Calculated properties

Crystal  Space group  Functional  Volume [Å³/atom]  experiment
RbTlOsF6  P312  r²SCAN  20.7  -
Ba-Ag-Au compound BaAgAu  P6̄m2  r²SCAN  28.9  -
Rb₂NbI₅Br  I4mm  r2SCAN+rVV10  39.5  -
LiBa₂AlSi₂ (lithium barium aluminum silicide)  Ibam  r²SCAN  26.6  -
CuPtCl₅ (copper platinum chloride)  C2/c  r2SCAN+U+rVV10  23.1  -
La4GaCBi  Cmcm  r²SCAN  31.0  -
CuAs₂O₆  P4₂/mnm  r2SCAN+U  9.4  -
Rb₈Au₃O₂ (rubidium gold oxide)  P1̄  r²SCAN  33.6  -
Y₄Fe₄Co₁₂B₃C  P6̄m2  r²SCAN  12.5  -
K2LiTaSe4  Fddd  r2SCAN+rVV10  29.8  -
C10H8IN3NiO  C2/m  r2SCAN+rVV10  11.8  volume 12.31 Å³/atom (100 K, diffraction)
CsPb(BF₄)₃  Cm  r²SCAN  15.8  -
tricalcium magnesium disilicate (Ca₃MgSi₂O₈)  P2₁/c  r²SCAN  11.7  volume 11.68 Å³/atom (diffraction)
Pr₂Te₄O₁₁  C2/c  r²SCAN  15.7  volume 14.89 Å³/atom (diffraction)
Mg-Nb-Ni compound MgNbNi₂  P4/mmm  r²SCAN  13.8  -
Fe₂Cr₃O₁₂ (iron chromium oxide)  P2₁/c  r2SCAN+U  14.4  -
Pt-Zn-Al compound PtZnAl  Cmcm  r²SCAN  14.9  -
Cs₃BaMg₂F₉ (cesium barium magnesium fluoride)  P3̄m1  r²SCAN  17.4  -
iron(II) titanate (FeTiO₃)  Cmcm  r2SCAN+U  14.8  FeTiO3 (R-3): volume 10.53 Å³/atom (diffraction)
La-Mg-Zr compound La₂MgZr  P4/mmm  r²SCAN  30.0  -
Mn-Pt-Zn compound MnPt₆Zn  P4/mmm  r²SCAN  14.8  -
Sr₂InSe₄ (strontium indium selenide)  P1̄  r2SCAN+rVV10  28.4  -
Ce-Pd-Ga compound CePdGa₆  P4/mmm  r²SCAN  18.7  -
La₃MnAl₃Ge₂ (lanthanum manganese aluminum germanide)  P6̄2m  r²SCAN  22.8  -
Na₂CuFeO₄ (sodium copper iron oxide)  P2/m  r2SCAN+U  10.3  -
Li₂Tl₂NpSe₄ (lithium thallium neptunium selenide)  C2/m  r2SCAN+rVV10  25.5  -
barium iridate (BaIrO₃)  P6₃/mmc  r²SCAN  14.6  BaIrO3 (Pm-3m): volume 13.79 Å³/atom (diffraction)
Bi₂CdF₁₂ (bismuth cadmium fluoride)  P1̄  r2SCAN+rVV10  14.3  -
Ba-Au-Zn compound BaAu₂Zn₅  Immm  r²SCAN  20.1  -
BiSn₅Te₄ (bismuth tin telluride)  I4/mmm  r2SCAN+rVV10  31.4  -
Y-Au-Al compound Y₃AuAl₃  C2/m  r²SCAN  23.5  -
Sr4Mn3O10  I4/mmm  r2SCAN+U  11.7  Sr4Mn3O10 (Cmce): volume 12.58 Å³/atom (293 K, diffraction)